Calculated properties

Calculations on an aluminum dopant on a zinc site in defect chalcopyrite Ga₂S₄Zn [I4̄, tetragonal] (substitution level 1/5) with PET-OMat-S (machine-learned potential) yield a ΔE_sub of -0.52 eV. Calculations on a zinc dopant on a gallium site (site 2 of 3) in AlGa₃O₆ [Cm, monoclinic] (11.1% Zn-doped) with PBEsol yield a M_tot per cell of 1 Bohr magnetons and a maximum atom-resolved spin moment of 0.125 Bohr magnetons. Calculations on SnSi2S3O3 [P1] with PBEsol yield a me* of 0.46 m₀. Calculations on the (010) face of NbO₄Ti [Pnc2, orthorhombic] (slab thickness = 4.7 Å) with PBE yield a density of states within about 0.2 eV of the Fermi energy of 0.540 states/eV per atom and a maximum atom-resolved spin moment of 0.000 Bohr magnetons. Calculations on a nitrogen dopant on an oxygen site in Ca₃OSi [Imma, orthorhombic] (25% N-doped) with PBEsol yield an a of 6.623 Å, a b-axis length of 9.312 Å, a lattice parameter c of 6.623 Å, an avg. dopant–NN distance (6 neighbors) of 2.315 Å and a ΔV/V (per-atom volumes) of 1.197 %. Calculations on a sheet of BiSbTe3 with BLYP yield an ionization potential (IP) of 4.88 eV. Calculations on Al₂GaInNP₃ [Pm, monoclinic] with MACE-MPA-0 (machine-learned potential) yield a mean atomic volume of 19.3 A^3/atom. Calculations on the (10-10) surface of hcp Ir [P63/mmc] (11.9 Å film) with WC (remark: doubtful: it includes the strain energy of another functional's geometry) yield a surface formation energy of 2.66 J m⁻². Calculations on a zinc dopant on an aluminum site (site 1 of 3) in Al₄Cu₃LiO₈ [C2, monoclinic] (substitution level 1/8) with r2SCAN yield a M_tot per cell of 1 Bohr magnetons and a maximum atom-resolved spin moment of 0.334 Bohr magnetons. With PBEsol, we obtain for the (110) face of zinc-blende GeSn (hydrogen-terminated film, 8.8 Å thick) (remark: doubtful: it includes the strain energy of another functional's geometry) a surface energy γ relative to the bulk crystal and gas-phase H₂ of 0.421 J m⁻². With PBE, we obtain for an aluminum dopant on a cobalt site in delafossite CoO₂Pd [R3̄m, rhombohedral] (substitution level 1/7) a density of states within about 0.4 eV of the Fermi energy of 0.304 states/eV per atom. Calculations on O₆Sr₂TiZr [I4/m, tetragonal] with PBE yield an a of 5.681 Å, a lattice parameter c of 8.154 Å, a D_calc of 5.178 g/cc, a mean nearest-neighbour distance of 2.122 Å and a mean Sr–neighbor distance (12 nearest neighbors) of 2.863 Å. With PBEsol, we obtain for Al₃As₆Ga₂In [Cm, monoclinic] a mean atomic volume of 23.6 A^3/atom. With MACE-MPA-0 (machine-learned potential), we obtain for a phosphorus dopant on a tellurium site in SeTeTi [P6̄m2, hexagonal] (substitution level 1/8) (remark: doubtful: it includes the strain energy of another functional's geometry) a ΔE_sub of 0.12 eV. With r2SCAN, we obtain for F₄LiNa₃ [Pm3̄m, cubic] a maximum zone-centre phonon frequency ω_max of the modelled cell of 348.7 cm⁻¹. Calculations on SeTe₂Zn₃ [I4̄m2, tetragonal] with PBEsol yield an a of 4.195 Å and a lattice parameter c of 17.71 Å. Calculations on the (111) surface of L12 Fe3Ni [Pm-3m] (6.1 Å film) with EAM (force field) yield a surface formation energy of 1.40 J m⁻². Calculations on the (010) face of Ge₂N₂O [Cmc2₁, orthorhombic] (slab thickness = 8.8 Å) with HSE06@PBE yield a computed direct band gap of 2.897 eV. Calculations on Ag₃Cr₃S₂SeTe₃ [Cm, monoclinic] with PBEsol yield a maximum atom-resolved spin moment of 2.686 Bohr magnetons. With rev-vdW-DF2, we obtain for O₃Pb₂Zn [P4mm, tetragonal] (remark: doubtful) a lattice parameter c of 13.41 Å. Calculations on neutral arsenic on the aluminum site in Al₂AsP [P4̄m2, tetragonal] (pure-element reservoirs, 32-atom supercell) with r2SCAN (remark: doubtful: it includes the strain energy of another functional's geometry) yield an E_form of 2.83 eV. Calculations on the (110) surface of cubic KBH4 [F-43m] (4.7 Å film) with LDA yield an ionization potential (IP) of 6.76 eV. With HSE06@PBE, we obtain for the (100) surface of SnSi3 [P2/m] (11.4 Å film, hydrogen-capped) a computed direct band gap of 1.250 eV. Calculations on In2GaAlSb4 [R3m] with MACE-MPA-0 (machine-learned potential) yield a formation enthalpy of -0.12 eV per atom. With PBE, we obtain for a thin film exposing the (001) face of O₂Sn (thickness ~8 Å, V replacing the outermost Sn atoms) a maximum atom-resolved spin moment of 0.961 Bohr magnetons. Calculations on the (100) face of O₄TiV [Cmmm, orthorhombic] (slab thickness = 13.0 Å) with PBE yield a work function Φ of 5.60 eV. Calculations on MoSTe₃W [P3m1, trigonal] (ε_biaxial = +2.4%, strain plane (0001) in the ordered-cell basis) with rev-vdW-DF2 yield an a of 3.523 Å and a lattice parameter c of 13.44 Å. Calculations on a freestanding sheet of SnTe [R3̄m, rhombohedral] (1 monolayer) with LDA yield a computed direct band gap of 0.899 eV. Experimentally, SnTe (ferroelectric distorted rock salt, 1 unit cell thick, Fm-3m) has a band gap of 1.5 eV (few layers, film, 0.63 nm, (001) face, 4.7 K, scanning tunneling spectroscopy). With PBE+D3(BJ), we obtain for a tin dopant on an aluminum site (site 3 of 4) in Al₄S₂SeTe [P3m1, trigonal] (substitution level 1/16) a ΔE_sub of 1.62 eV. With PBEsol, we obtain for the (112̄0) face of Al₂NP [R3̄m, rhombohedral] (slab thickness = 4.7 Å) a mean nearest-neighbour distance of 2.083 Å, a z_max − z_min of the slab's atomic positions of 3.469 Å and a minimum interatomic distance of 1.904 Å. With PW91, we obtain for neutral nickel on the silicon site (next to 1 Co and 3 Ni) in Co₂NiSi₆ [P3̄m1, trigonal] (pure-element reservoirs, 36-atom supercell) (remark: doubtful: it includes the strain energy of another functional's geometry) an E_form of 0.77 eV. With r2SCAN, we obtain for a neutral vacant titanium site (site 1 of 2) in Si₈Ti₃Zr [Amm2, orthorhombic] (pure-element reservoirs, 36-atom supercell) (remark: doubtful: it includes the strain energy of another functional's geometry) an E_form of 3.11 eV.